Simulation summary

According to LDA, hexagonal boron nitride (uniaxially strained by +3% along [0001]) has a volume of 9.0 Å³/atom. Experimentally, unstrained BN (P63/mmc) has a volume of 9.04 Å³/atom (diffraction).
According to LDA (VWN), Li2PbPBi [P4mm, #99] has a density of states within about 0.2 eV of the Fermi level of 0.406 states/eV per atom.
At the GLLB-SC level, cubic BaTiO3 [Pm-3m] (+0.5% uniaxial strain along [110]) shows a computed band gap of 3.72 eV. In experiments on unstrained BaTiO3 (Pm-3m), the band gap is 3.41 eV (thermal gap from high-temperature equilibrium conductivity (above 600 C), conductivity minimum vs PO2).
At the PBE+D3(BJ) level, ordered Cd0.5Hg0.5Br2 [P-4m2, #115] shows a mean electronic relative permittivity of 4.313.
According to GGA-PBEsol, MnFeNi2 [I-4m2, #119] (+1.2% isotropic strain within the (001) plane) (remark: not the ground state) has a lattice constant a of 3.535 Å, a lattice constant c of 7.228 Å, a density of 8.391 g/cm³, a mean distance to the nearest neighbour of 2.499 Å, a shortest distance from Fe to its first shell of neighbours of 2.499 Å and a longest distance from Fe to its first shell of neighbours of 2.528 Å.
According to MACE-MPA-0 (machine-learned potential), ScZnInO4 [R3m] (+1.5% shear strain between [0001] and [11-20]) has an energy relative to the unstrained cell of 0.445 meV/atom and a shear stress of 0.726 GPa.
According to PBE+D3, rhombohedral perovskite LAO (P = 12 GPa) has a computed smallest direct gap of 3.779 eV. As measured, LaAlO3 (perovskite, R-3c) at ambient pressure has a band gap of 5.6 eV.
At the PET-OMat-S (machine-learned potential) level, CuMgS2 [P-4m2] shows a lowest optical phonon at the zone centre (negative if imaginary) of 99.79 cm⁻¹.
At the BLYP level, ordered Mg0.5Zn0.5O [R-3m, #166] shows a computed smallest direct gap of 2.711 eV. In experiments on Mg0.5Zn0.5O (alloy, P63mc), the band gap is 4.5 eV (film).
According to optB86b-vdW, a 2D sheet of In4TeSeS2 (uniaxially strained in-plane by +2%, normal to a shortest lattice vector) (remark: doubtful) has an ionization potential of 5.97 eV.
At the MACE-MPA-0 (machine-learned potential) level, CoPtPd2Si4 [Pm, #6] shows a lowest optical phonon at the zone centre (negative if imaginary) of 68.99 cm⁻¹.
According to WC, 2H-copper gallium oxide [P63/mmc, #194] (+3% isotropic strain within the (0001) plane) has a computed smallest direct gap of 1.476 eV. Measurements on unstrained CuGaO2 (Pna21) find a band gap of 1.47 eV (powder, diffuse reflectance absorption edge).
According to GGA-PBE, a 2D sheet of FeSe (iron(II) selenide) (both in-plane lattice constants changed by -0.8%) (remark: doubtful) has a lowest optical phonon at the zone centre (negative if imaginary) of 143.4 cm⁻¹.
At the PBE0@PBE level, InGa2AlO6 [Cm] (+1.5% biaxial strain in the (100) plane, other dimensions held) shows a computed smallest direct gap of 4.312 eV.
At the GGA-PBEsol level, cubic perovskite BaFeO3 (AFM, alternating (111) planes) shows a density of states within about 0.4 eV of the Fermi level of 0.318 states/eV per atom, a largest spin moment on one atom of 2.786 μB and an energy relative to the ferromagnetic start of 207.9 meV per Fe atom.
According to HSE06@PBE, Na2TaNbO6 [R3, #146] (+3% isotropic strain within the (0001) plane) has a computed smallest direct gap of 4.439 eV.